1. tantalum arsenide TaAs$_2$ [I4/mmm]: PET-OMAD-S (machine-learned potential) cell volume per atom 16.4 Å3/atom
2. B3 BeS, uniaxial [110] strain of -0.5%: DFT-PBEsol isotropic shear modulus μ (Hill approximation) 66.50 GPa, Young's modulus (Voigt–Reuss–Hill average) 162.9 GPa, strain energy E$_s$ 0.237 meV atom⁻¹, uniaxial stress σ (positive in tension) -0.863 GPa, ν$_{VRH}$ 0.225
3. NbGa3 [I4/mmm]: PET-OMAD-S (machine-learned potential) E$_{form}$ -0.36 eV atom⁻¹
4. Hf$_2$NbC$_2$N [P3m1]: DFT-PBEsol density of states N(E) averaged over approximately E$_F$ ± 0.2 eV 0.268 states/eV per atom, isotropic shear modulus μ (Hill approximation) 192.3 GPa, Young's modulus (Voigt–Reuss–Hill average) 468.2 GPa, C11 522.3 GPa, C12 138.9 GPa, C13 167.3 GPa
5. zirconium hafnium carbide ZrHfC$_2$ [P4/mmm]: DFT-PBE density of states N(E) averaged over approximately E$_F$ ± 0.2 eV 0.141 states/eV per atom, Drude plasma energy ħω_p averaged over directions 3.197 eV, Drude plasma frequency for light polarized in the basal plane 3.169 eV, c-axis unscreened plasma energy 3.253 eV, orientation-averaged ρλ product 30.48 10⁻¹⁶ Ω m², basal-plane resistivity scaling figure of merit (ρ$_{0λ}$) 31.79 10⁻¹⁶ Ω m²
6. tantalum vanadium carbide TaVC [P3m1]: DFT-PBEsol θ$_D$ from the mean sound velocity 489.3 K
7. cubic ReO3 [Pm-3m], -2.25% uniaxial strain along [110]: PET-OMAD-S (machine-learned potential) (remark: without LO-TO splitting) highest Γ-point phonon frequency 750 cm⁻¹
8. tantalum silicide Ta$_2$Si [I4/mcm], under 16 GPa pressure: PET-OMAD-S (machine-learned potential) cell volume per atom 14.7 Å3/atom
9. rock-salt CaTe: HSE06@PBE calculated minimum direct energy gap 3.573 eV
10. tungsten vanadium nitride WVN$_2$ [P$\bar{6}$m2]: DFT-r2SCAN E$_{form}$ -0.84 eV atom⁻¹
11. rock-salt SrO [Fm-3m], at 3 GPa: DFT-PBEsol cell volume per atom 16.4 Å3/atom [experiment: SrO (Fm-3m) at ambient pressure: volume = 17.19 Å³/atom (298 K, diffraction)]
12. B2PSb [R3m], +1.5% uniaxial strain along [0001]: PBE+D3 cell volume per atom 14.9 Å3/atom
13. LiPdAl$_2$ intermetallic [Fm$\bar{3}$m]: optB88-vdW density of states N(E) averaged over approximately E$_F$ ± 0.2 eV 0.226 states/eV per atom, mean magnitude of the group velocity on the Fermi surface 10.87 10⁵ m/s
14. BaRh$_2$ intermetallic [Fd$\bar{3}$m]: DFT-PBE density of states N(E) averaged over approximately E$_F$ ± 0.2 eV 1.335 states/eV per atom
15. Hf2ZrNbN4 [I-4m2]: DFT-PBEsol density of states N(E) averaged over approximately E$_F$ ± 0.2 eV 0.372 states/eV per atom, isotropic shear modulus μ (Hill approximation) 163.1 GPa, Young's modulus (Voigt–Reuss–Hill average) 412.1 GPa, C11 645.5 GPa, C12 113.0 GPa, C13 112.4 GPa
16. lead zinc selenide PbZnSe$_2$ [P$\bar{4}$m2]: DFT-PBEsol (remark: without LO-TO splitting) highest Γ-point phonon frequency 180 cm⁻¹
17. AlBP$_2$ [R3m], uniaxial [11$\bar{2}$0] strain of +1%: PET-OMat-S (machine-learned potential) strain energy E$_s$ 0.714 meV atom⁻¹, uniaxial stress σ (positive in tension) 1.482 GPa
18. scandium aluminum nitride ScAlN$_2$ [R$\bar{3}$m]: PET-OMAD-S (machine-learned potential) C44 129.4 GPa, ν$_{VRH}$ 0.232, polycrystalline longitudinal elastic wave velocity v$_l$ 9.950 km s⁻¹, polycrystalline transverse sound velocity 5.881 km s⁻¹, θ$_D$ from the mean sound velocity 908.7 K
19. CrB-type CaSi: PET-MAD-S 1.6 (machine-learned potential) cell volume per atom 23.8 Å3/atom [experiment: volume = 24.22 Å³/atom (diffraction)]
20. A15 V$_3$Sn [Pm$\bar{3}$n]: MS2 cell volume per atom 14.9 Å3/atom [experiment: volume = 15.44 Å³/atom (diffraction)]
21. rock-salt ZrC [Fm$\bar{3}$m]: DFT-PBE density of states N(E) averaged over approximately E$_F$ ± 0.2 eV 0.153 states/eV per atom, mean magnitude of the group velocity on the Fermi surface 5.581 10⁵ m/s
22. rock-salt BaS, +0.5% biaxial strain parallel to (001): PBE+D3(BJ)+SOC hole effective mass (harmonic mean over directions) 0.565 m_e
23. CaBa3 [Pm-3m]: DFT-PBEsol lowest zone-center optical phonon frequency (negative if imaginary) 50.48 cm⁻¹
24. smithsonite (ZnCO$_3$): DFT-PBEsol C33 156.2 GPa, C44 43.39 GPa, highest Gamma-point phonon wavenumber of the calculated cell 1404 cm⁻¹, ν$_{VRH}$ 0.316, polycrystalline longitudinal elastic wave velocity v$_l$ 6.782 km s⁻¹, polycrystalline transverse sound velocity 3.522 km s⁻¹
25. AlSb [F-43m], +1.5% uniaxial strain along [001]: DFT-HSE06 calculated minimum direct energy gap 2.277 eV [experiment: unstrained AlSb (zincblende, F-43m): smallest direct gap = 2.22 eV (298 K, electroreflectance)]
26. φ-AgIn$_2$ [I4/mcm], under 2 GPa pressure: DFT-PBE density of states N(E) averaged over approximately E$_F$ ± 0.2 eV 0.402 states/eV per atom
27. zirconium vanadium carbide ZrVC$_2$ [R$\bar{3}$m]: DFT-r2SCAN basal-plane resistivity scaling figure of merit (ρ$_{0λ}$) 13.08 10⁻¹⁶ Ω m², ρ$_{0λ}$ along c 8.844 10⁻¹⁶ Ω m²
28. Pb2SeS [P4/mmm]: DFT (LDA) cell volume per atom 26.2 Å3/atom
29. Cd4SeS3 [Cm]: DFT-PBEsol calculated bandgap 0.86 eV
30. Li$_3$Cu intermetallic [Pm$\bar{3}$m]: DFT-PBE ν$_{VRH}$ 0.306, polycrystalline longitudinal elastic wave velocity v$_l$ 4.325 km s⁻¹, polycrystalline transverse sound velocity 2.285 km s⁻¹, θ$_D$ from the mean sound velocity 305.7 K
31. zinc-blende ZnS, -0.8% biaxial strain parallel to (001): revPBE+D3(BJ) hole effective mass (harmonic mean over directions) 0.377 m_e [experiment: unstrained ZnS (zincblende, F-43m): hole mass = 0.59 m_e (300 K)]
32. bismuth scandium indium nitride BiScInN$_3$ [I4mm]: PW91 density of states N(E) averaged over approximately E$_F$ ± 0.2 eV 0.113 states/eV per atom